Stillinger-Weber (force field) gives ordered Cd0.25Zn0.75S0.75Se0.25 (#156) (biaxial ε_∥ = +3%, (0001) plane) an average volume per atom of 23 Å³ per atom.

r2SCAN meta-GGA predicts that ordered Sn0.5Ge0.5Se0.75Te0.25 (#123) has an average volume per atom of 26 Å³ per atom.

MACE-MPA-0 (machine-learned potential) predicts that STO (#38) has an average volume per atom of 12 Å³ per atom. In the lab, SrTiO3 (Pm-3m) shows a volume of 11.91 Å³/atom (diffraction).

r2SCAN meta-GGA gives Mo2WZrSi4 (#25) an average volume per atom of 16 Å³ per atom.

DFT (PBE) gives ordered Ge0.2Si0.8 (#8) (biaxial ε_∥ = +0.5%, (100) plane) an average volume per atom of 21 Å³ per atom.

DFT (PBE) gives WTaO4 (I-4m2) (at 12 GPa, started as F222) an average volume per atom of 11 Å³ per atom.

DFT (PBEsol) gives ordered Sn1.5Ge0.5C (#44) an average volume per atom of 19 Å³ per atom.

PET-OMat-S+D3(BJ) (machine-learned potential) gives demicheleite-(Br) (bismuth sulfobromide) (#62) (biaxial ε_∥ = +1.5%, (100) plane) an average volume per atom of 27 Å³ per atom. When unstrained BiSBr (Pnma) is measured, the volume is 26.00 Å³/atom (diffraction).

PBE+U predicts that CrIn2NaF6 (#225) has an average volume per atom of 16 Å³ per atom.

revTPSS gives Cd2SbVAs4 (#25) an average volume per atom of 27 Å³ per atom.

DFT-LDA predicts that Sn2TaSe6 (#164) has an average volume per atom of 23 Å³ per atom.

PET-MAD-S 1.6 (machine-learned potential) predicts that NbZr2N3 (#71) (biaxial ε_∥ = +2.4%, (001) plane) has an average volume per atom of 12 Å³ per atom.

DFT (PBE) predicts that half-Heusler PtTiGe (#216) has an average volume per atom of 18 Å³ per atom.

PET-MAD-S 1.6 (machine-learned potential) gives Cu2Sc (#139) an average volume per atom of 15 Å³ per atom.

RPBE predicts that rock-salt MgS (Fm-3m) has an average volume per atom of 18 Å³ per atom. Measurements on it find a volume of 17.61 Å³/atom (diffraction).

PET-MAD-S 1.6 (machine-learned potential) predicts that Na2BaMgP2O8 (P-3) (-1.5% biaxial strain in the (0001) plane) has an average volume per atom of 12 Å³ per atom. In the lab, unstrained Na2BaMgP2O8 (P-3) shows a volume of 12.17 Å³/atom (diffraction).

r2SCAN meta-GGA predicts that ordered Mg0.75Cd0.25Te (#215) has an average volume per atom of 34 Å³ per atom.

PET-OMat-S+D3(BJ) (machine-learned potential) gives CdZn2S2Se (P3m1) an average volume per atom of 22 Å³ per atom.

DFT (PBEsol) predicts that ZrOS (P213) has an average volume per atom of 15 Å³ per atom. In experiments on it, the volume is 15.40 Å³/atom (diffraction).

DFT (PBEsol) predicts that MoRu (#187) has an average volume per atom of 14 Å³ per atom.

SevenNet-0 (machine-learned potential) gives BiGaAg6 (#25) (biaxial ε_∥ = -0.75%, (001) plane) an average volume per atom of 20 Å³ per atom.

r2SCAN meta-GGA predicts that ordered Ge0.375Si0.625 (#25) (biaxial ε_∥ = +2%, (001) plane) has an average volume per atom of 22 Å³ per atom.

PBE+D3(BJ) predicts that 3R-tantalum disulfide has an average volume per atom of 19 Å³ per atom. Experiment gives TaS2 (Fmm2) a volume of 35.06 Å³/atom (diffraction).

PBE+D2 predicts that iron monoaluminide (#221) (pressure: 2.5 GPa) has an average volume per atom of 11 Å³ per atom. In the lab, FeAl (Pm-3m) at ambient pressure shows a volume of 12.32 Å³/atom (diffraction).

r2SCAN meta-GGA gives hcp Ni (P63/mmc) (+1.6% uniaxial strain along [1-100]) an average volume per atom of 11 Å³ per atom. In the lab, unstrained Ni (Fm-3m) shows a volume of 10.94 Å³/atom (293 K, diffraction).

DFT (PBE) gives ordered Al0.75Ga0.25Sb0.5As0.5 (#42) an average volume per atom of 27 Å³ per atom.

DFT (PBEsol) gives MoSb2 (Pnnm) an average volume per atom of 23 Å³ per atom.

DFT (PBEsol) gives PbZrSr2O6 (#87) an average volume per atom of 14 Å³ per atom.

r²SCAN+rVV10 gives ordered Cd0.5Mg0.5O (#129) an average volume per atom of 13 Å³ per atom.

MACE-MPA-0 (machine-learned potential) gives Sn2Cu3Co3 (#25) an average volume per atom of 13 Å³ per atom.

r2SCAN meta-GGA gives ordered Ga0.25Al0.75N (#8) an average volume per atom of 11 Å³ per atom.

PBE+rVV10L gives PtSnS4 (#156) an average volume per atom of 22 Å³ per atom.